DFT results

rhombohedral lanthanum gallium oxide [R-3c], applied [0001]–[1-100] shear of +3.6%
functional: PET-MAD-S 1.6 (machine-learned potential)
energy difference ΔE with respect to the unstrained lattice: 3.347 meV atom⁻¹
stress in shear: 2.679 GPa

CuHgBrI [P3m1]
functional: WC
density of electronic states g(E) within roughly 0.2 eV on either side of the Fermi level: 0.869 states/eV per atom
average Fermi velocity: 2.084 10⁵ m/s

Ni2IrTa [P4/mmm], same cell size and shape as TaCoNi2
functional: GGA-PBEsol
bulk elastic modulus: 417 GPa

Hf5Bi4 [I4/m], +0.8% biaxial strain in the (001) plane
functional: HSE
density of electronic states g(E) within roughly 0.2 eV on either side of the Fermi level: 0.687 states/eV per atom
energy difference ΔE with respect to the unstrained lattice: 1.126 meV atom⁻¹
mean in-plane stress σ∥ (positive = tensile): 0.948 GPa

dihafnium nitride [I4_1/amd]
functional: r²SCAN
reflectivity at 589 nm: 51.90 %
refractive index n (λ = 589 nm): 2.819
k (589 nm): 2.976
refractive index n (λ = 193 nm): 2.087
k (193 nm): 1.320

TaB [Cmcm]
functional: AM05
remark: doubtful: it includes the strain energy of another functional's geometry
E_f: -0.9 eV/atom

NbW3S7Te [P3m1]
functional: rVV10
E_f: -0.8 eV/atom

CuPtCa3 [P2_1/m]
functional: GGA-PBEsol
E_f: -0.5 eV/atom

Si6C5Sn [P3m1], at 0.5 GPa
functional: GFN1-xTB (tight binding)
volume: 14 Å³ per atom

Pt4SnS10 [C2/m]
functional: r²SCAN+D3(BJ)
electron band mass: 0.46 m₀

HfCrF6 [I4/mmm], ferromagnetic order
functional: LDA+U
magnetic moment per atom: 0.5 μ_B/atom

double perovskite NbCoSr2O6 [Fm-3m]
functional: LDA
remark: without LO-TO splitting
highest Γ-point phonon frequency: 856 cm-1

ordered LaIn0.25Ga0.75O3 [P-1]
functional: rMS-RPBEl
calculated direct gap Eg,dir: 3.747 eV

HgZn5Se6 [P1]
functional: GLLB-SC
calculated direct gap Eg,dir: 1.025 eV

Au2Nb3 [I4/mmm], under biaxial strain of -1% in the (001) plane
functional: r²SCAN
volume: 17 Å³ per atom
experiment: unstrained Au2Nb3 (I4/mmm): volume = 17.34 Å³/atom (diffraction)

Hg2PoTe [P4/mmm], +1% [110] uniaxial strain
functional: HSE
density of electronic states g(E) within roughly 0.2 eV on either side of the Fermi level: 0.467 states/eV per atom
average Fermi velocity: 7.953 10⁵ m/s
energy difference ΔE with respect to the unstrained lattice: 0.640 meV atom⁻¹
uniaxial stress (+ tensile, − compressive): 0.798 GPa

Zn4BeMgS6 [Cm], -1% [100] uniaxial strain
functional: GGA-PBEsol
volume: 19 Å³ per atom

Al2TaTi3N2 [P3m1]
functional: GGA-PBEsol
calculated band gap: 0.0 eV

Hf4ZrAg5 [P4/mmm]
functional: vdW-DF3-opt1
volume: 19 Å³ per atom

Ti3Ta5 [Im-3m]
functional: r²SCAN+D3(BJ)+SOC
density of electronic states g(E) within roughly 0.2 eV on either side of the Fermi level: 1.625 states/eV per atom

carbon diselenide [Pbcn], at 2 GPa
functional: DD-RSH-CAM
calculated band gap: 2.9 eV

SrP6 [Fddd], at 4 GPa
functional: GGA-PBEsol
first-shell Sr bond distance (max.): 3.120 angstrom
volume change: -7.496 %

Kr [Im-3m]
functional: HSE06+D3
remark: doubtful
directional harmonic mean hole mass ⟨1/mh*⟩⁻¹: 2.843 m₀

WV2Ge2 [P4/mbm]
functional: PBEsol+DMFT
largest persistent d-electron local moment in the paramagnet: 0.319 μB
maximum equal-time d-shell moment: 1.888 μB
quasiparticle mass enhancement: 1.274